DFT results

| compound | space group | case | functional | result | observed |
|---|---|---|---|---|---|
| Cd2Pb6TeSSe6 | I4mm | - | HSE06 | calculated Eg^dir 0.602 eV | - |
| GaAl3Mn3YO12 | R-3 | 120° spin structure | HSE06 | calculated Eg^dir 4.535 eV; maximum local spin moment 3.811 μ_B; energy relative to the solution from a ferromagnetic initial guess -9.857 meV per Mn atom | - |
| HgMg3S3Se | Amm2 | - | HSE06 | calculated Eg^dir 2.508 eV; direction-averaged hole mass mh (harmonic mean) 0.543 m_e | - |
| Ag3CuC4N4S4 | P1 | - | r²SCAN-L | calculated Eg^dir 2.714 eV | - |
| CdMgC2N4 | R-3m | - | GW (G0W0 from r²SCAN) | calculated Eg^dir 5.150 eV | - |
| Pb5SSe3Te | I4mm | - | r²SCAN | calculated Eg^dir 0.719 eV | - |
| Pb5S2SeTe2 | I4mm | biaxial ε∥ = +2%, (110) plane | HSE06 | calculated Eg^dir 1.135 eV | - |
| InAl3P4 | Amm2 | -1% biaxial strain in the (100) plane | GW (G0W0 from LDA) | calculated Eg^dir 2.224 eV | - |
| BiCsSSe | R3m | biaxial ε∥ = -1.6%, (0001) plane | r²SCAN | calculated Eg^dir 1.985 eV | - |
| PS2 | C2 | at the lattice parameters of AsS2 | HSE06+D3 | calculated Eg^dir 3.059 eV | - |
| MgSbS2I | C2/m | at the lattice parameters of MgSbSe2I | DD-r²SCANH | calculated Eg^dir 2.066 eV | - |
| MgCdS2 | Pmc21 | - | DD-RSH-CAM | calculated Eg^dir 3.869 eV | - |
| anatase titanium dioxide | - | - | revM06 | calculated Eg^dir 6.135 eV; median photon energy of the optical transitions 9.967 eV | smallest direct gap 3.98 eV (anatase, experiment quoted from earlier work) |
| krypton (Kr) | Fm-3m | P = 8 GPa | r²SCAN | calculated Eg^dir 8.701 eV | Kr (solid, Fm-3m) at ambient pressure: band gap 11.6 eV (single crystal) |
| Sn3Ti2S5Se5 | Cm | - | PBE0 | calculated Eg^dir 1.891 eV | - |
| GeNH6F | R3m | - | r²SCAN+D3(BJ) | calculated Eg^dir 5.345 eV | - |